Calculated properties

Crystal, Symmetry, System, Functional, Result, experimental value
MoAu7, Im-3m, -, GGA-PBEsol, total magnetic moment per atom 0.44 Bohr magnetons per atom, -
ordered Hg0.5Zn0.5S, R3m, "under biaxial strain of +3% in the (0001) plane, other dimensions fixed", HSE06@PBE, calculated band gap 1.16 eV, -
InScSi2O7, C2, -, MACE-MPA-0 (machine-learned potential), bulk modulus K 150 GPa, -
Eu3Ir4In4, I-43m, -, PBE+U, maximum local spin moment 6.750 μ_B, -
YSc4In2N7, Cm, +1.2% uniaxial strain along [010], MACE-MPA-0+D3(BJ) (machine-learned potential), "E(ε) − E(0) 1.784 meV atom⁻¹; σ (uniaxial, tension positive) 3.933 GPa", -
ordered Hf0.5Zr0.5O2, P-4m2, -, PET-OMAD-S (machine-learned potential), V/N 11.0 A^3/atom, -
ordered NbS0.5Se1.5, P-6m2, +1.5% (0001) biaxial strain, PBE+D3(BJ), lattice strain Δd/d0 of the (0001) planes -0.707 %, -
Zn2CrP2O9, C2, -, PBE+U, maximum local spin moment 2.230 μ_B, -
rocksalt GeSe, Fm-3m, -, PET-OMAD-S (machine-learned potential), V/N 21.5 A^3/atom, GeSe (Pnma): volume 22.57 Å³/atom (diffraction)
SrRuO3, I4/mcm, -1% (001) biaxial strain, GGA-PBE, lattice parameter a 5.498 Å; cell parameter along the c axis 8.099 Å; mass density 6.421 g/cm3; average nearest-neighbor distance 2.105 Å; shortest center-to-vertex distance in the Ru coordination polyhedron 1.981 Å; longest Ru bond length in the first coordination shell 2.025 Å, "unstrained SrRuO3 (orthorhombic, Pnma): density 6.484 g/cm³"
Sc4InGaN6, C2/m, -1.5% biaxial strain in the (001) plane, GGA-PBE, V/N 11.3 A^3/atom, -
MnP-type ZrTe, Pnma, uniaxial strain ∥ [100]: +1%, PET-MAD-S 1.6 (machine-learned potential), V/N 24.9 A^3/atom, "unstrained ZrTe (Pnma): volume 24.20 Å³/atom (293 K, diffraction)"